Simulation summary

HSE06 gives TiGa2Al (I-4m2) an average volume per atom of 15.5 Å3/atom. r2SCAN+SOC predicts that YGeS (P4/nmm) has an average volume per atom of 20.9 Å3/atom. HISS gives quaternary Heusler CrFeCoGe (F-43m) (remark: doubtful) an average volume per atom of 13.4 Å3/atom. SCAN predicts that NbRuPt2 (P4/mmm) has an average volume per atom of 14.8 Å3/atom. PBEsol predicts that Mn2OsSn (F-43m) (remark: doubtful) has an average volume per atom of 14.1 Å3/atom. PBEsol predicts that HfNbW2C4 (Cmmm) has an average volume per atom of 10.8 Å3/atom. r2SCAN+D3(BJ)+SOC gives WTiRu6 (P-6m2) an average volume per atom of 13.9 Å3/atom. r²SCAN predicts that TiNbZn (Imm2) has an average volume per atom of 16.4 Å3/atom. HSE06 gives Hf2Pd3Pt3 (Fmmm) an average volume per atom of 15.9 Å3/atom. rev-vdW-DF2 gives 1T-palladium ditelluride (-1% uniaxial deformation along [11-20]) an average volume per atom of 25.7 Å3/atom. In experiments on unstrained PdTe2 (P-3m1), the volume is 23.90 Å³/atom (113 K, diffraction). MS-PBEl gives Sc2O (P63mc) an average volume per atom of 15.9 Å3/atom. r²SCAN predicts that CaZn2P2 (P-3m1) (+4.5% uniaxial strain along [11-20]) has an average volume per atom of 19.5 Å3/atom. Experiment gives unstrained CaZn2P2 (P-3m1) a volume of 19.31 Å³/atom (diffraction). r²SCAN gives AlNi3Pt4 (I4/mmm) an average volume per atom of 13.3 Å3/atom. PET-OMat-S (machine-learned potential) predicts that Nb4SiGeC2 (P-6m2) has an average volume per atom of 14.4 Å3/atom. N12 predicts that Li2AlIrO4 (P2/m) has an average volume per atom of 8.8 Å3/atom. SevenNet-l3i5 (machine-learned potential) predicts that calcium disulphide (CaS2) (Immm) has an average volume per atom of 23.4 Å3/atom.